Simulation summary

beta-zirconium monosilicide by HISS => mean atomic volume 17 Å^3/atom [observed: volume = 17.49 Å³/atom (diffraction)]
fluorite-type platinum dialuminide [Fm-3m, No. 225], -1.2% axial strain in the [001] direction by LAK => near-Fermi-level density of states (DOS, window half-width ≈ 0.2 eV) 0.378 states/eV per atom, ⟨vF⟩ 10.37 10⁵ m/s, E_strained − E_unstrained 0.780 meV/atom, σ_uniaxial (tensile > 0) -1.188 GPa
HfRuCuSi2 [I-4m2], +2.25% biaxial strain in the (001) plane by r2SCAN => lattice parameter along the a axis 3.829 Å, c-axis lattice parameter 10.12 Å, theoretical density 8.934 g/cm^3, nearest-neighbor distance averaged over all atoms 2.448 Å, minimum distance from Hf to its nearest neighbors 2.939 Å, distance from Hf to its farthest first-shell neighbor 3.173 Å
NaAcSbH [P-6m2, No. 187], +2% axial strain in the [0001] direction by HSE06 => mean lateral strain ε_lat -0.249 %
TiTa2Cr [P4/mmm] by revTPSS => near-Fermi-level density of states (DOS, window half-width ≈ 0.2 eV) 1.484 states/eV per atom, ⟨vF⟩ 3.422 10⁵ m/s
Ir3Zn [Cmmm, No. 65] by PBEsol => Poisson's ratio (Voigt–Reuss–Hill average) 0.309, longitudinal wave speed cL in a polycrystal 5.044 km s⁻¹, transverse acoustic velocity vT in polycrystalline form 2.653 km s⁻¹, Debye temperature from elastic constants 367.4 K
PdZnAs [F-43m] by LDA => mean atomic volume 17 Å^3/atom
Ti2S [P63/mmc] by HISS (remark: without LO-TO splitting) => maximum zone-center phonon frequency (no LO-TO splitting) 378 1/cm